Computed values

In the lab, unstrained AgGaO2 (3-layer polytype, R-3m) shows a band gap of 2.5 eV (powder, diffuse reflectance). With TASK, we obtain for delafossite silver gallium oxide (R-3m, No. 166) (-0.8% uniaxial strain along [0001]) a calculated band gap of 1.73 eV.
Calculations on Hf6Zn4InPb (I4/mmm) with HSEsol yield a calculated band gap of 0.00 eV.
Measurements on ZnTe (zinc blende, F-43m) find a band gap of 2.25 eV. Calculations on ZnTe (P6422) with DFT-HSE06 yield a calculated band gap of 1.27 eV.
With AM05, we obtain for triclinic ordered In<sub>0.5</sub>Al<sub>0.25</sub>Ga<sub>0.25</sub>S (P1, No. 1) a calculated band gap of 0.38 eV.
With PBEsol+D3, we obtain for hexagonal AuBa<sub>2</sub>Bi<sub>2</sub>Cu (P-6m2, No. 187) (at 6 GPa) a calculated band gap of 0.00 eV.
Calculations on triclinic C<sub>32</sub>H<sub>16</sub>B<sub>2</sub>Co<sub>2</sub>O<sub>8</sub> (P-1, No. 2) (+3.6% uniaxial strain along [100], other dimensions held) with DFT-HSE06 yield a calculated band gap of 2.73 eV.
Calculations on monoclinic ordered PtS<sub>1.25</sub>Te<sub>0.75</sub> (Pm, No. 6) (+1.5% shear strain between [100] and [010]) with HSE06+D3(BJ) yield a calculated band gap of 0.00 eV.
With DFT (LDA), we obtain for C12H14N4O2 (P21/c) (at 6 GPa) a calculated band gap of 2.95 eV.
In the lab, unstrained C24H56BiI9N4 (P-1) shows an optical gap of 1.58 eV (absorption onset). Calculations on C24H56BiI9N4 (P-1) (+3% uniaxial strain along [010], other dimensions held) with HLE16 yield a calculated band gap of 2.01 eV.
With r²SCANh, we obtain for triclinic Al<sub>2</sub>S<sub>11</sub>Si<sub>4</sub> (P-1, No. 2) a calculated band gap of 2.87 eV.
Calculations on cubic MoPd<sub>3</sub> (Pm-3m, No. 221) with DFT-HSE06 yield a calculated band gap of 0.00 eV.
With PBEsol+DMFT, we obtain for cubic GaLiNiRh (F-43m, No. 216) a calculated band gap of 0.00 eV.
Calculations on monoclinic ordered CuSbSe<sub>0.75</sub>S<sub>0.25</sub>Te (Pm, No. 6) (-3% biaxial strain in the (001) plane) with r²SCANh yield a calculated band gap of 1.00 eV.
With DFT-HSE06, we obtain for YFeIrSi2 (I-4m2) a calculated band gap of 0.00 eV.
With rev-vdW-DF2, we obtain for trigonal PtS<sub>8</sub>W<sub>2</sub>Zr (P3m1, No. 156) a calculated band gap of 0.00 eV.
Calculations on trigonal C<sub>4</sub>Nb<sub>6</sub>TaV (P3m1, No. 156) with DFT-PBEsol yield a calculated band gap of 0.00 eV.
With rSCAN, we obtain for RuPt (P4/mmm) a calculated band gap of 0.00 eV.
With B3PW91, we obtain for trigonal BiGeLaN<sub>2</sub>O<sub>2</sub> (P3m1, No. 156) a calculated band gap of 2.45 eV.
Calculations on orthorhombic ordered HgSe<sub>0.6</sub>Te<sub>0.4</sub> (Imm2, No. 44) (at 1 GPa) with DFT-HSE06 yield a calculated band gap of 0.00 eV.
In experiments on Cs2PtI6 (Fm-3m), the band gap is 1.3 eV (powder, experimental gap). With DFT (LDA), we obtain for Cs2PtI6 (Fm-3m) a calculated band gap of 0.42 eV.
With DFT-HSE06, we obtain for hexagonal CrNTi<sub>2</sub> (P6<sub>3</sub>/mmc, No. 194) a calculated band gap of 0.00 eV.
Calculations on orthorhombic carbon diselenide (Cmce, No. 64) with GW (G₀W₀@r²SCAN) yield a calculated band gap of 4.66 eV.
With DFT-r2SCAN, we obtain for tetragonal AuIn<sub>4</sub>Pd<sub>5</sub> (P4/mmm, No. 123) (+1% biaxial strain in the (100) plane) a calculated band gap of 0.00 eV.
With DFT-HSE06, we obtain for tetragonal CoHg<sub>4</sub>Y<sub>5</sub> (P4/mmm, No. 123) a calculated band gap of 0.00 eV.